Simulation summary

| compound | symmetry | system | method | result | experiment |
|---|---|---|---|---|---|
| MnIrZn$_4$ | C2/m | [100] axis strained by +1.5%, remaining dimensions unchanged | HSE | calculated E$_g$ 0.00 eV | - |
| ZnHg$_4$Se$_2$Te$_3$ | I-4m2 | biaxially strained by -0.5% in the (001) plane | MACE-MPA-0 (machine-learned potential) | volume per atom 33.1 Å³ per atom | - |
| In2Al6P5As3 | P3m1 | - | PET-OMAD-S (machine-learned potential) | volume per atom 22.5 Å³ per atom | - |
| VMoO$_5$ | P4/n | - | PBEsol+SOC | density of states within about 0.4 eV of the Fermi energy 0.162 states/eV per atom; maximum local spin moment 0.821 μB; maximum absolute m$_{orb}$ over all atomic sites 0.034 μB | ordered moment = 0.41 μB (for V, 2 K, neutron powder diffraction) |